First-principles data

At the DFT-PBEsol level, a neutral Cu monovacancy in KCuHfS3 (Cmcm) (36 atoms per supercell) shows a calculated largest spacing between adjacent energy levels near the Fermi level of 0.760 eV and a calculated HOMO-LUMO gap of 0.000 eV. In the lab, KCuHfS3 (Cmcm) shows an optical gap of 1.7 eV (roughly, at an unstated temperature, by diffuse reflectance, on a powder). At the DFT-HSE06 level, YSi (P2_1/m) shows a θD^el of 476.0 K.